DFT results

With PET-OMat-S (machine-learned potential), we obtain for Zn5S3SeTe (space group R3m, No. 160) (biaxial ε∥ = -1.5%, (10-10) plane) a volume per atom of 22.2 Å3/atom.
Calculations on Y4ScInN6 (space group Pm) with PET-MAD-S 1.6 (machine-learned potential) yield a volume per atom of 13.9 Å3/atom.
With PBEsol, we obtain for Ge3Si6C (space group Cm, No. 8) (uniaxially strained by +3% along [001]) a volume per atom of 19.0 Å3/atom.
Calculations on Cs2RbCl3 (space group P-3m1) with PBEsol yield a volume per atom of 39.0 Å3/atom.
With SOGGA, we obtain for Cu2PtCa (space group R3m, No. 160) a volume per atom of 18.4 Å3/atom.
Calculations on alpha-VIr (space group Cmmm) with AM05 yield a volume per atom of 13.3 Å3/atom. In the lab, VIr (Cmmm) shows a volume of 13.67 Å³/atom (diffraction).
Calculations on Ag4Mg2Ca (space group I4/mmm, No. 139) with r²SCAN yield a volume per atom of 20.3 Å3/atom.
Calculations on BeNaSb (space group P4/nmm, No. 129) with r²SCANh yield a volume per atom of 21.2 Å3/atom. In the lab, BeNaSb (P63/mmc) shows a volume of 23.10 Å³/atom (diffraction).
With LDA, we obtain for Al3ZnRu2 (space group Cmmm, No. 65) a volume per atom of 13.2 Å3/atom.
Calculations on PbMg3Se4 (space group I-42m, No. 121) with LDA yield a volume per atom of 28.4 Å3/atom.
Calculations on Sn2CuSrSi (space group I4mm, No. 107) with r²SCAN+rVV10 yield a volume per atom of 22.7 Å3/atom.
With HSE06, we obtain for TiAg3 (space group I4/mmm) a volume per atom of 17.4 Å3/atom.
With HISS, we obtain for Cu2HfLa (space group P4/mmm, No. 123) a volume per atom of 20.5 Å3/atom.
Calculations on L11 CuPt (space group R-3m, No. 166) (biaxial ε∥ = +4.5%, (11-20) plane) with r²SCAN yield a volume per atom of 14.4 Å3/atom.
With rigid-ion Morse (force field), we obtain for Mg3ZnO4 (space group C2/m) (-0.75% biaxial strain in the (100) plane) a volume per atom of 9.3 Å3/atom.
Calculations on YAuSi (space group P63mc) with AM05 yield a volume per atom of 19.9 Å3/atom. Experiment gives it a volume of 20.03 Å³/atom (diffraction).